Calculated properties

HSE06 run on Mg5SeS4 (space group I4/mmm) finished: theoretical least direct gap = 3.68 eV
r2SCAN+rVV10 run on Bi4SnTe7 (space group P-3m1) finished: bulk modulus = 32 GPa
r2SCAN+rVV10 run on gibbsite Al(OH)3 (space group P21/c) finished: volume = 7 Å³ per atom [measured: volume 7.54 Å³/atom (diffraction)]
r2SCAN run on B2 ScAl, (110) surface finished: surface energy = 1.3 J/m²
PBEsol, Reuss's bound at 300 K run on MgCo (space group Fd-3m) finished: Reuss bulk modulus at 300 K by PBEsol = 77.4 GPa
r2SCAN+rVV10 run on nickelskutterudite (NiAs3) (space group Im-3) finished: volume = 18 Å³ per atom
r2SCAN run on ZrMnPt6 (space group P4/mmm), (112) surface finished: work function = 5.0 eV
r2SCAN run on SrAu3Ge (space group P4/nmm) finished: density = 11.27 g/cm³, energy above competing phases = -20 meV/atom, cohesive energy = 3.74 eV/atom, states at Fermi level = 0.43 per eV per atom
HSE06 run on ScAlCO (space group P63mc) finished: theoretical band gap = 2.2 eV
r2SCAN+rVV10 run on Ag3MoSe4 (space group P-43m) finished: net magnetic moment = 0.1 μB per atom
HSE06 run on LuCrO3 (space group Pnma) finished: largest atomic moment = 2.41 μB, magnetisation = 0.00 T, lead of parallel spins over the best other order = -22 meV per magnetic atom [measured: ordered moment 2.51 μB (for Cr, 4.2 K)]
r2SCAN run on Ag2HgSiSeS3 (space group Pmn21) finished: theoretical band gap = 0.7 eV